Simulation summary

formula & space group & case & theory & remark & result & measured \\
\hline
MoVSe4 & P-6m2 & on the lattice of MoVS4 & r2SCAN+rVV10 & - & DOS within ~0.2 eV of EF 0.152 states/eV per atom; spin polarization P close to the Fermi level -34.41 %; maximum site-projected spin moment 0.956 μB & - \\
Rb2CrGe3O9 & R3, no. 146 & - & PBE+U & - & volume 16.6 Å³ per atom & - \\
fcc elemental tin & - & - & DFT (r2SCAN) & - & DOS within ~0.2 eV of EF 0.497 states/eV per atom; average vF 16.05 10⁵ m/s & - \\
Zr2S3Se & P-6m2, no. 187 & - & rev-vdW-DF2 & doubtful & DOS within ~0.4 eV of EF 0.261 states/eV per atom & - \\
Ba2TeO5 & C2/c & - & SevenNet-0 (machine-learned potential) & - & enthalpy of formation -2.10 eV/atom & - \\
wurtzite boron nitride & - & - & rev-vdW-DF2 & - & calculated bandgap energy 5.17 eV & BN (phase not stated): band gap 6.4 eV (300 K, indirect) \\
Co3Mn4O6F6 & I-43m, no. 217 & - & PBE+U & - & volume 14.1 Å³ per atom & - \\
MgAg & P3m1 & - & SevenNet-0 (machine-learned potential) & without LO-TO splitting & maximum zone-center phonon frequency (no LO-TO splitting) 253 cm-1 & - \\
LuTaO4 & Pnc2 & - & DFT (PBEsol) & without LO-TO splitting & maximum zone-center phonon frequency (no LO-TO splitting) 820 cm-1 & - \\
Hf3TiN4 & I4/mmm, no. 139 & +1.2% biaxial strain in the (001) plane & DFT (PBE) & - & DOS within ~0.2 eV of EF 0.366 states/eV per atom; total energy per atom referenced to zero strain 6.044 meV per atom; mean in-plane stress σ∥ (positive = tensile) 7.120 GPa & - \\
CaHfB4C4 & P4/m & - & DFT (PBEsol) & - & DOS within ~0.2 eV of EF 0.093 states/eV per atom & - \\
alpha-caesium chloride & Pm-3m, no. 221 & -0.75% biaxial strain in the (110) plane & DFT (PBE) & - & total energy per atom referenced to zero strain 0.450 meV per atom; mean in-plane stress σ∥ (positive = tensile) -0.206 GPa & - \\
PbSi2N4 & Pm, no. 6 & - & PET-MAD-S 1.6 (machine-learned potential) & - & enthalpy of formation -0.28 eV/atom & - \\
Sn4SiGe3N8 & P1, no. 1 & on the lattice of Zn4SiGe3N8 & DFT (PBE) & - & calculated min. direct gap 0.663 eV & - \\
MnGa & P4/mmm, no. 123 & on the lattice of TiGa & DFT (PBE) & - & DOS within ~0.2 eV of EF 0.735 states/eV per atom; average vF 3.949 10⁵ m/s; spin polarization P close to the Fermi level -12.54 %; maximum site-projected spin moment 3.418 μB & - \\
cubic K2Sn2O3 & - & +0.8% biaxial strain in the (111) plane & WC & doubtful & electron band mass 0.62 m0 & - \\
GaHg & P2_13, no. 198 & -2% uniaxial strain along [001] & PET-OMAD-S (machine-learned potential) & doubtful & volume 21.6 Å³ per atom & - \\
rhombohedral KNbO3 & R3m & - & MACE-MPA-0 (machine-learned potential) & - & enthalpy of formation -2.60 eV/atom & KNbO3 (orthorhombic perovskite, Amm2): formation enthalpy -1336 kJ/mol, or -2.769 eV/atom (powder, 298 K, oxide melt solution calorimetry with thermochemical cycle) \\
GeO2 (germanium oxide) & C2/c, no. 15 & -0.5% biaxial strain in the (001) plane & DFT (PBEsol) & - & electron band mass 0.46 m0 & - \\
delafossite YCuO2 & R-3m, no. 166 & -0.5% uniaxial strain along [0001] & PBE0 & - & calculated min. direct gap 4.984 eV & - \\
β-Nb2N & P-31m & +2.4% biaxial strain in the (0001) plane, other dimensions held & DFT-LDA & - & calculated bandgap energy 0.00 eV & unstrained Nb2N (hexagonal, P63/mmc): band gap 0 eV (a metal, no gap) \\
MgCuZn4O6 & P3m1, no. 156 & +3% biaxial strain in the (0001) plane & DFT (PBE) & - & maximum site-projected spin moment 0.333 μB; total energy per atom referenced to zero strain 12.72 meV per atom; mean in-plane stress σ∥ (positive = tensile) 5.232 GPa & - \\
pyrochlore yttrium zirconate & - & -2.4% biaxial strain in the (001) plane & DFT (PBEsol) & - & electron band mass 0.70 m0 & - \\
Cs2Pb2F3I3 & Pmm2, no. 25 & - & DFT (PBEsol) & doubtful: it includes the strain energy of another functional's geometry & enthalpy of formation -1.73 eV/atom & - \\